When Fe4Ir [I4/m] (+1% uniaxial strain along [110]) is calculated with PBEsol, the total magnetic moment per atom is 2.04 μB per atom.
When L21 GaCo2Hf (uniaxial strain ε = -2% along [111]) is calculated with r2SCAN, the total magnetic moment per atom is 0.26 μB per atom. In the lab, unstrained GaCo2Hf (Fm-3m) shows a saturation moment per atom of 0.15 μB.
We ran r²SCAN+rVV10 on Heusler TiMnCo2 (remark: doubtful) and found that its total magnetic moment per atom is 1.25 μB per atom.
When VAlGaInAs4 [Pm, monoclinic] (under uniaxial strain of +2.4% in the [100] direction, other dimensions fixed) is calculated with r2SCAN, the total magnetic moment per atom is 0.25 μB per atom.
We ran r²SCAN+SOC on L10 NiPt [P4/mmm] and found that its total magnetic moment per atom is 0.60 μB per atom. Measurements on NiPt (disordered, Fm-3m) find a saturation moment per atom of 0.25 μB (disordered, vibrating sample magnetometer).
We ran PBEsol+SOC on VS2 [R3m] (-1.2% uniaxial strain along [1-100]) and found that its total magnetic moment per atom is 0.24 μB per atom.
When Mn5Ge [P-3m1, trigonal] is calculated with PBEsol, the total magnetic moment per atom is 0.50 μB per atom.
When SrCuO2 [Cmcm] is calculated with r2SCAN, the total magnetic moment per atom is 0.25 μB per atom.
When B19 TiAu [Pmma] (-3% biaxial strain in the (100) plane) is calculated with r2SCAN, the total magnetic moment per atom is 0.54 μB per atom.
We ran WC on CdZn2Ti3 [Cmmm, orthorhombic] and found that its total magnetic moment per atom is 0.27 μB per atom.
We ran r2SCAN on CrZnF6 [R-3, rhombohedral] (uniaxial strain ε = +2.4% along [0001]) and found that its total magnetic moment per atom is 0.25 μB per atom.
We ran PBEsol on TbGeBi [Cmcm, orthorhombic] and found that its total magnetic moment per atom is 1.95 μB per atom.
We ran r2SCAN on GaMn [Cmcm, orthorhombic] ([100], [010] shear strain component = +3.6%) and found that its total magnetic moment per atom is 1.68 μB per atom.
We ran LDA on TiV2Co6Sn3 [Immm] (at 16 GPa) and found that its total magnetic moment per atom is 0.51 μB per atom.
We ran r²SCAN+SOC on YCo2P2 [I4/mmm] and found that its total magnetic moment per atom is 0.32 μB per atom.
When CoLuPO [P4/nmm, tetragonal] (+1.5% (001) biaxial strain) is calculated with r2SCAN, the total magnetic moment per atom is 0.13 μB per atom.